Calculated properties

1. KNaSb2O6 [R3]: DFT-PBE heat of formation -1.56 eV/atom
2. cobalt manganese phosphide (CoMnP) [P-62m]: MACE-MPA-0 (machine-learned potential) c44 113.1 GPa
3. NiV2O6 [P-1]: BLYP net magnetic moment μ 0.22 μB per atom
4. Mn-Fe-Co compound MnFeCo6 [P4/mmm]: MACE-MPA-0 (machine-learned potential) compression modulus 144 GPa
5. Zn4SnSiO8 [I-4]: HSE06@PBE calculated minimum direct energy gap 3.617 eV
6. gold gallium oxide (AuGaO2) [P4/mmm]: vdW-DF2 (remark: doubtful: it includes the strain energy of another functional's geometry) heat of formation -0.47 eV/atom
7. ScAl3B2N6 [P3m1]: DFT-HSE06 calculated VBM–CBM gap 3.55 eV
8. nickel lead carbide (Ni21Pb2C6) [Fm-3m]: DFT-PBE V/N 10.1 Å³/atom
9. Co-Pd-Ni compound Co6PdNi [Pm], (001) in-plane biaxial strain of -4.5%: DFT-PBEsol net magnetic moment μ 1.32 μB per atom
10. sodium manganese arsenide (NaMnAs) [P4/nmm]: DFT-r2SCAN maximum site-projected spin moment 3.829 μB [observed: ordered moment = 4.01 μB (powder, for Mn, 14 K, neutron diffraction)]
11. Fe-Co-Ni compound Fe2CoNi [P-6m2]: EAM (force field) compression modulus 146 GPa
12. ZrSiO4 [Imm2]: DFT-PBE V/N 24.3 Å³/atom [observed: ZrSiO4 (I41/amd): volume = 10.94 Å³/atom (diffraction)]
13. CdHgS2 [P3m1]: MACE-MPA-0+D3(BJ) (machine-learned potential) (remark: without LO-TO splitting) highest-frequency Γ mode without LO–TO splitting 284 cm⁻¹
14. La2MnPdSi2 [P21/c]: DFT-PBE maximum site-projected spin moment 2.990 μB
15. scandium gallium nitride (ScGaN2) [P3m1], (11-20) in-plane biaxial strain of +4.5%, no out-of-plane cell relaxation: DFT-PBEsol mean nearest-neighbor separation 2.034 angstrom, minimum distance from Ga to its nearest neighbors 1.997 angstrom, longest Ga–neighbour distance in the first coordination sphere 2.113 angstrom
16. Fe-Co-Pt compound FeCo6Pt7 [P4/mmm], (001) in-plane biaxial strain of -1.5%: MACE-MPA-0 (machine-learned potential) V/N 13.4 Å³/atom
17. Tl3Al3P3SbAs2 [P31m], at 4 GPa: DFT-PBEsol relative volume variation -5.601 %
18. LiGaS2 [P3m1]: SevenNet-l3i5 (machine-learned potential) (remark: without LO-TO splitting) highest-frequency Γ mode without LO–TO splitting 453 cm⁻¹
19. copper indium gallium oxide (Cu2InGaO4) [C2/m], under uniaxial strain of +2% in the [001] direction: DFT (LDA) m_e* 0.46 m_0
20. 10H-ZnS [P6_3mc]: HSE06@PBE calculated minimum direct energy gap 3.336 eV [observed: ZnS (zinc blende, F-43m): band gap = 3.7 eV]
21. LiMgSb [P4/nmm]: DFT-PBEsol V/N 21.1 Å³/atom
22. Cr3Si-type Nb3Si: SevenNet-l3i5 (machine-learned potential) compression modulus 190 GPa
23. Si2GeSn [R3m], under uniaxial strain of +0.8% in the [1-100] direction: DFT-r2SCAN energy relative to the unstrained structure 0.566 meV/atom, uniaxial stress (tension positive) 0.996 GPa
24. SnGeSi2O8 [Cmmm], -1.6% biaxial strain in the (001) plane: RPBE+D3 m_e* 0.29 m_0